DFT results

r²SCAN gives 3R-silver aluminate (-2.4% strain along [1-100], no Poisson relaxation) a calculated direct band gap of 3.287 eV. r²SCAN gives LiHg2TlTe4 (I-42m, no. 121) a lowest ω_opt(Γ) (< 0 if imaginary) of 24.05 1/cm. HISS gives V2TiReS8 (Pmm2, no. 25) a calculated band gap of 0.00 eV. r²SCAN gives MgCd4Zn2Te7 (Imm2, no. 44) (+2% strain along [100], no Poisson relaxation) an average nearest-neighbor distance ⟨d_NN⟩ of 2.774 Å, a shortest bond length from Zn to its first coordination sphere of 2.693 Å and a largest Zn–ligand distance in the first coordination shell of 2.712 Å. LDA predicts that Sc2Cr2CSi2 (C2/m, no. 12) (pressurized to 16 GPa) has a calculated band gap of 0.00 eV. PBEsol predicts that zirconium germanate (P4/nbm, no. 125) (+2% biaxial strain parallel to (001), zero out-of-plane strain) (remark: doubtful) has a directionally averaged hole effective mass (harmonic mean) of 2.157 m0. MACE-MPA-0 (machine-learned potential) gives NdCuGa3 (I4mm, no. 107) a volume of 18.9 A^3/atom. As measured, it has a volume of 18.29 Å³/atom (200 K, diffraction). HSE06 predicts that Cd5Zn2STe6 (Cm) has a calculated band gap of 1.56 eV. r²SCAN predicts that Cd4HgSe2Te3 (R3m, no. 160) (+2.4% uniaxial deformation along [11-20]) has a volume of 33.0 A^3/atom. SevenNet-l3i5 (machine-learned potential) gives TiCo3Pd5 (Imm2) a lowest ω_opt(Γ) (< 0 if imaginary) of 93.11 1/cm. QSGW gives Hf2Pt2GaBi (P-4m2, no. 115) a calculated direct band gap of 0.836 eV. SCAN predicts that TiTa2Ge2 (P4/mbm) (+6.75% shear strain between [001] and [100]) has a DOS within ~0.2 eV of E_F of 0.312 states/eV per atom, a total energy per atom referenced to zero strain of 29.02 meV atom⁻¹ and a shearing stress of 8.586 GPa. PBEsol predicts that Zn3SnCd6S2Te8 (P1, no. 1) has an electron effective mass of 0.16 m0. PBEsol gives Li2TaBiSe6 (R-3, no. 148) (remark: doubtful) a DOS within ~0.2 eV of E_F of 0.703 states/eV per atom. HSE06 gives In5SiS4 (I4/m, no. 87) (in the unit cell of Sc5SiS4) a DOS within ~0.2 eV of E_F of 0.190 states/eV per atom. PET-MAD-S 1.6 (machine-learned potential) predicts that MgAg2GeSe4 (I-42m, no. 121) has a ΔH_f of -0.53 eV atom⁻¹. PET-MAD-S 1.6 (machine-learned potential) predicts that HgZn3Se4 (I-42m, no. 121) has a ΔH_f of -0.71 eV atom⁻¹. LDA predicts that CSi7 (P-4m2, no. 115) (+3% uniaxial deformation along [110]) has a DOS within ~0.2 eV of E_F of 0.046 states/eV per atom. HSE06 gives Ca2LiGa3Al4 (P-4m2) a bulk modulus of 56 GPa. LDA predicts that Be5Fe (F-43m, no. 216) (-3% uniaxial deformation along [001]) has a DOS within ~0.2 eV of E_F of 0.554 states/eV per atom, a near-E_F spin polarization of -29.28 %, a maximum atom-resolved spin moment of 0.927 μ_B, a MAE per atom (> 0 for easy axis) of -0.004 meV atom⁻¹, a MAE density (easy axis if positive) of -0.089 MJ/m³ and a local orbital moment on the most magnetic species of 0.086 μ_B. optPBE-vdW gives HfZr3Mo2Si4 (Amm2, no. 38) a DOS within ~0.4 eV of E_F of 0.405 states/eV per atom. r²SCAN predicts that Ca2Ti2O5 (Pmmm, no. 47) has a DOS within ~0.2 eV of E_F of 0.329 states/eV per atom. PET-MAD-S 1.6+D3(BJ) (machine-learned potential) predicts that sulfur (Cmcm, no. 63) (pressurized to 1.5 GPa) has a volume of 22.2 A^3/atom. When S (Fddd) at ambient pressure is measured, the volume is 25.76 Å³/atom (298 K, diffraction). r²SCAN+D3(BJ) predicts that TiSe5 (Cmcm, no. 63) has a volume of 24.1 A^3/atom. LDA gives Co3Pd (Pmmn, no. 59) a net spin moment of 1.33 μB per atom. r²SCAN+D3(BJ) predicts that 2H-tantalum disulfide (P6_3/mmc, no. 194) (-1.2% uniaxial deformation along [1-100]) has a DOS within ~0.2 eV of E_F of 0.747 states/eV per atom, a total energy per atom referenced to zero strain of 1.601 meV atom⁻¹ and a stress along the uniaxial loading direction (positive for tension) of -2.287 GPa. PET-OMat-S (machine-learned potential) gives TaRh2 (I4_1/amd, no. 141) a ΔH_f of -0.59 eV atom⁻¹. WC gives LiFeBr2I2 (C2, no. 5) (ε_biax = +1.5% in the (001) plane) a net spin moment of 0.00 μB per atom. r²SCAN+D3(BJ) gives platinum sesquisulfide (R-3m, no. 166) (pressurized to 4.5 GPa) a unit-cell edge length a of 3.550 Å, a unit-cell edge length c of 45.68 Å, a theoretical density of 9.719 g/cm^3 and an average nearest-neighbor distance ⟨d_NN⟩ of 2.343 Å. GFN1-xTB (tight binding) predicts that In2GaAlAs4 (P3m1, no. 156) has a volume of 24.6 A^3/atom. LDA predicts that CeNi (Pm-3m, no. 221) has a volume of 18.2 A^3/atom. SevenNet-l3i5 (machine-learned potential) predicts that Gd4PtHg2Ga (Pmmm) (-1.5% uniaxial strain along [010]) has a lowest ω_opt(Γ) (< 0 if imaginary) of 13.85 1/cm.